Crystal	Symmetry	System	Functional	Remark	Result	observed
CoPt3Ni2(110) surface	P4/mmm, No. 123	film thickness 5.7 Å	DFT-PBEsol	-	work function 5.36 eV	-
Cu3TaTe2Se2	Cmm2	-	DFT-r2SCAN	doubtful: it includes the strain energy of another functional's geometry	alloy formation enthalpy from the P-43m parent compounds Cu3TaTe4 and Cu3TaSe4 1.199 meV/atom	-
TaNbSe8I	I422, No. 97	-	MACE-MPA-0 (machine-learned potential)	-	elastic stiffness coefficient c11 32.66 GPa; elastic stiffness coefficient c12 25.44 GPa; elastic stiffness coefficient c13 11.14 GPa; elastic stiffness coefficient c33 92.70 GPa; elastic stiffness coefficient c44 -3.15 GPa; maximum phonon frequency at Γ (simulation cell) 261.9 1/cm	-
monoclinic KO3Cl(010) surface	-	film thickness 8.4 Å	PBE0@PBE	-	ionization energy 8.09 eV	-
MoSi4C5	P3m1, No. 156	N replacing C (site 5 of 5), dopant: N, 20%	DFT-PBEsol	-	density of electronic states g(E) within roughly 0.4 eV on either side of the Fermi level 0.300 states/eV per atom	-
Al3As2Sb	Cm, No. 8	neutral As vacancy, 30-atom supercell	BLYP	-	computed maximum bandgap in the neighbourhood of the Fermi energy 0.249 eV; computed HOMO-LUMO gap 0.000 eV	-
NiCu2(100) surface	C2/m, No. 12	film thickness 11.4 Å	DFT (LDA)	-	work function 4.38 eV	-
GaAlO3	R-3, No. 148	-	HSE06@PBE	-	computed bandgap 5.47 eV	GaAlO3 (alloy, R-3c): band gap 6.45 eV (film, XPS energy-loss onset)
In6P5Sb	P1, No. 1	neutral P-on-In antisite defect (site 5 of 6), relative to the pure elements, supercell of 36 atoms	SevenNet-l3i5 (machine-learned potential)	-	formation energy 1.75 eV	-
TiVC2	R-3m, No. 166	-	PW91	doubtful: it includes the strain energy of another functional's geometry	formation enthalpy -0.72 eV per atom	-
HfSeTe	-	2D form	DFT-PBE	doubtful	work function 4.60 eV	-
beta-KBiS2(11-20) surface	-	film thickness 6.2 Å	DFT-r2SCAN	-	computed bandgap 0.99 eV	bulk KBiS2 (R-3m): band gap 1.55 eV (powder, diffuse reflectance)
ordered Zn0.5Cd0.5Te	P-4m2, No. 115	-	DFT-r2SCAN	-	cell volume per atom 31.5 Å3/atom	-
Co2CuAu3In6	P2/m, No. 10	-	SevenNet-0 (machine-learned potential)	-	cell volume per atom 20.7 Å3/atom	-
diamond cubic Sn	-	-	DFT-PBE	-	density of electronic states g(E) within roughly 0.4 eV on either side of the Fermi level 0.106 states/eV per atom; maximum phonon frequency at Γ (simulation cell) 174.1 1/cm	-
Ga4Al2N5P	P3m1, No. 156	Zn replacing Al (next to 4 N), 1-in-8 replacement	r2SCAN+rVV10	-	substitution energy E_sub 2.06 eV	-
MoSeTe	Pnma, No. 62	2D form, 3 monolayers	r2SCAN+D3(BJ)	-	CBM depth below vacuum 3.92 eV	-
InTe	R3m, No. 160	2D form, thickness 1 layer	r2SCAN+D3(BJ)	-	CBM depth below vacuum 3.76 eV	-
Na4MgInPb2	P-6m2, No. 187	-	PET-OMAD-S (machine-learned potential)	-	cell volume per atom 29.2 Å3/atom	-
ZrAsBr	P3m1, No. 156	2D form, 3 monolayers	DFT-r2SCAN	-	computed direct gap E_g,dir 0.430 eV	-
ThCd3	P63/mmc	(0001) surface, 9.8 Å film	optB86b-vdW	doubtful	density of electronic states g(E) within roughly 0.2 eV on either side of the Fermi level 0.726 states/eV per atom	-
Si2GeSn	R3m	(11-20) surface, 6.2 Å film, hydrogen-capped	DFT-HSE06	-	computed direct gap E_g,dir 2.112 eV	-
Ga2Sc3InN6	Cm, No. 8	-	DFT-PBEsol	doubtful	average electron effective mass 0.39 m_e	-
MnCoGe2	P6/mmm, No. 191	-	DFT (LDA)	-	magnetic moment per atom 0.37 μB per atom	-